Within PBE+D3, hexagonal gallium telluride is found to have a calculated lowest direct bandgap of 0.404 eV. In experiments on GaTe (P63/mmc), the smallest direct gap is 1.45 eV (film, optical transmission). Within PBEsol, orthorhombic GeSc2SeTe3 (Imm2) is found to have a calculated lowest direct bandgap of 0.228 eV. The (11-20) facet of lonsdaleite germanium (d_slab = 12.0 Å, hydrogen termination) was studied in PBEsol, where its calculated lowest direct bandgap equals 0.937 eV. The (110) facet of beta-silicon carbide (d_slab = 15.4 Å, hydrogen termination) was studied in HSE06@PBE, where its calculated lowest direct bandgap equals 2.643 eV. Measurements on bulk SiC (cubic, F-43m) find a smallest direct gap of 6.0 eV (300 K). Within LDA, an atomically thin sheet of orthorhombic TiZr3Se8 (Pmm2) (1L nanosheet) is found to have a calculated lowest direct bandgap of 0.547 eV. The (10-10) surface of layered hexagonal AlN (P63/mmc) (14.3 Å film) was studied in PBE+D3(BJ), where its calculated lowest direct bandgap equals 1.756 eV. In the lab, AlN (F-43m) shows a smallest direct gap of 5.93 eV (film, spectroscopic ellipsometry). gamma-GaSe (R3m) was studied in HSE06@PBE, where its calculated lowest direct bandgap equals 1.704 eV. Measurements on it find a band gap of 2.0 eV. Within PBEsol, an atomically thin sheet of monoclinic PtSnSSe3 (Pm) (2L) is found to have a calculated lowest direct bandgap of 1.018 eV. The (110) facet of tetragonal silicon disulfide (I-42d) (9.5 Å thick film) was studied in PBE0@PBE, where its calculated lowest direct bandgap equals 4.283 eV. Within HSE06@PBE, an atomically thin sheet of monoclinic In2SeS (Cm) (1L nanosheet) is found to have a calculated lowest direct bandgap of 2.547 eV. The (010) surface of BaSe2 (C2/c) (7.2 Å film) was studied in HSE06@PBE, where its calculated lowest direct bandgap equals 1.665 eV. SbPO4 (P21/m) was studied in PBE+D3(BJ), where its calculated lowest direct bandgap equals 4.339 eV.